* wolframite-type ScTaO4 in P2/c, at 5 GPa: DFT (PBE) lattice constant a 4.809 Å, lattice constant b 5.687 Å, lattice constant c 5.111 Å, density 6.890 g/cm³, mean distance to the nearest neighbour 1.958 Å, mean distance from the Sc site to its 8 nearest neighbours 2.384 Å
* MgZnO₂ (magnesium zinc oxide) in R3̄m, #166, -3% biaxial strain in the (0001) plane: DFT (PBEsol) strain normal to the (0001) plane 1.892 %
* AlBN₂ in P4̄m2, #115, -2.4% biaxial strain in the (001) plane: DFT-LDA volume 8 Å³/atom
* Zr3S2Se4 in P-3m1: hybrid DFT (HSE06) calculated band gap 0.8 eV
* Cd2SSe in P3m1, +2.25% biaxial strain in the (0001) plane: Stillinger-Weber (force field) lowest optical phonon at the zone centre (negative if imaginary) 83.81 cm⁻¹
* Mn₂SSe in P4mm, #99, +1% biaxial strain in the (001) plane: rVV10 magnetic moment 0.0 μB/atom
* AlB₅N₆ in Amm2, #38: MACE-MPA-0+D3(BJ) (machine-learned potential) formation energy -1.1 eV/atom
* SnTe (tin telluride) in R3m, #160: PET-MAD-S 1.6 (machine-learned potential) volume 33 Å³/atom [experiment: SnTe (Fm-3m): volume 31.55 Å³/atom (diffraction)]
* delafossite TaCuN₂: GLLB-SC (remark: doubtful) electron effective mass 0.49 m_e
* Ir2Cu3Al3 in P-6m2, at 2 GPa: DFT (PBE) density of states within about 0.2 eV of the Fermi level 0.411 states/eV per atom
* NbVC in P3m1, +1.5% biaxial strain in the (11-20) plane: MACE-MPA-0 (machine-learned potential) energy relative to the unstrained cell 6.827 meV/atom, mean in-plane stress, positive in tension 5.693 GPa
* InLiSe (indium lithium selenide) in P4/mmm, #123: MACE-MPA-0 (machine-learned potential) formation energy -0.5 eV/atom
* SiSn in Pmma, #51: PBE0 calculated band gap 0.2 eV
* SnWO₅ (tin tungsten oxide) in Pm, #6, +1.6% biaxial strain in the (001) plane: DFT (PBEsol) (remark: doubtful) hole mass (harmonic mean over directions) 2.149 m_e, energy relative to the unstrained cell 5.721 meV/atom
* intermetallic Mn₃Sn in P6₃/mmc, #194, -1% biaxial strain in the (0001) plane: DFT (PBEsol) lattice constant a 5.314 Å, lattice constant c 4.272 Å, density 9.014 g/cm³, mean distance to the nearest neighbour 2.480 Å, shortest distance from Mn to its first shell of neighbours 2.420 Å, longest distance from Mn to its first shell of neighbours 2.893 Å
* Ba₂RuTaO₆ (barium ruthenium tantalum oxide) in P4/mmm, #123: DFT (PBEsol) density of states within about 0.2 eV of the Fermi level 0.319 states/eV per atom, spin polarisation near the Fermi level -23.82 %, largest spin moment on one atom 0.510 μB
* Ba₃SrNb₂O₉ (barium strontium niobium oxide) in P6₃/mmc, #194, +1.5% uniaxial strain along [1-100]: DFT (PBEsol) mean transverse strain -0.446 %
* Ag₂Se (silver selenide) in Fm3̄m, #225: DFT (r2SCAN) volume 22 Å³/atom [experiment: Ag2Se (P212121): volume 19.86 Å³/atom (290 K, diffraction)]
* intermetallic Ag₅CuSn₂ in Pm, #6, +3% biaxial strain in the (001) plane: DFT-LDA (remark: doubtful: the k-mesh, or the interpolation on it, may be too coarse) density of states within about 0.2 eV of the Fermi level 0.297 states/eV per atom
* intermetallic RhNi₂Al₃ in P3̄m1, #164: DFT (PBE) bulk modulus 169 GPa
* GeSi₂ in Imma, #74: DFT-LDA lowest optical phonon at the zone centre (negative if imaginary) 105.8 cm⁻¹
* Mg₂ZnO₃ (magnesium zinc oxide) in P3̄m1, #164, +1.6% uniaxial strain along [0001]: DFT (r2SCAN) electron effective mass 0.33 m_e
* Fe6CoNi5 in P4/mmm, +2% biaxial strain in the (001) plane: DFT (PBEsol) strain normal to the (001) plane -2.349 %
* intermetallic Ni₅Cu₃Al₄ in P3m1, #156, at 5 GPa: DFT (r2SCAN) calculated band gap 0.0 eV
* TiV2NbO8 in Pmmm: DFT (PBEsol) longest distance from V to its first shell of neighbours 1.982 Å
* W₄TaSi₇ (tungsten tantalum silicide) in Amm2, #38, at 4 GPa: DFT (PBEsol) volume 14 Å³/atom
* ZnMgGe₂O₆ in R3, #146: SevenNet-l3i5 (machine-learned potential) bulk modulus 161 GPa
* Ru2PtNiSi4 in Pm: DFT (r2SCAN) density 8.733 g/cm³, mean distance to the nearest neighbour 2.378 Å, lattice constant a 5.574 Å, lattice constant b 3.112 Å, lattice constant c 6.229 Å, β of the conventional cell 90.24 °
* MnS₂ (manganese sulfide) in Fd3̄m, #227: SCAN density of states within about 0.4 eV of the Fermi level 0.167 states/eV per atom, spin polarisation near the Fermi level -9.09 %, largest spin moment on one atom 2.942 μB [experiment: MnS2 (Pa-3): ordered moment 5 μB (for Mn, 4.2 K)]
* ZnBi₂Te₄ (zinc bismuth telluride) in R3̄m, #166: rev-vdW-DF2 volume 31 Å³/atom
* cubic perovskite CaSnO3 in Pm-3m: PBE0@PBE calculated smallest direct gap 5.230 eV
* YSc4AlN6 in P4mm, +1% biaxial strain in the (001) plane: vdW-DF-C09 (remark: doubtful: the average over energy may be far from the value at the Fermi level itself, and can even change the other way) density of states within about 0.4 eV of the Fermi level 0.034 states/eV per atom